{"formula": "BaSb2O4", "sg": "C2/c, #15", "xc": "r2SCAN+rVV10", "calculated electronic band gap [eV]": 1.97}
{"formula": "KTlH4", "sg": "I41/a, #88", "case": "start: HSE06", "xc": "GW (G0W0@HSE06)", "calculated electronic band gap [eV]": 5.51}
{"formula": "LiErS2", "sg": "P63/mmc, #194", "xc": "rev-vdW-DF2", "remark": "4f levels left out", "calculated electronic band gap [eV]": 1.77}
{"formula": "Li3PS4", "sg": "I-42m", "xc": "r2SCANh", "calculated electronic band gap [eV]": 3.98}
{"formula": "double perovskite K2LiScF6", "xc": "HSE06", "calculated electronic band gap [eV]": 9.50}
{"formula": "β-BaZn2As2", "sg": "I4/mmm, #139", "xc": "HSEsol", "calculated electronic band gap [eV]": 0.15, "measured": "band gap = 0.23 eV (tetragonal ThCr2Si2-type (beta), ceramic, four-probe dc conductivity)"}
{"formula": "HgNiS2", "sg": "C2/m, #12", "xc": "DD-r2SCANH with spin-orbit coupling", "calculated electronic band gap [eV]": 1.45}
{"formula": "K2LiLuF6", "sg": "Fm-3m", "xc": "HSE06", "calculated electronic band gap [eV]": 9.10}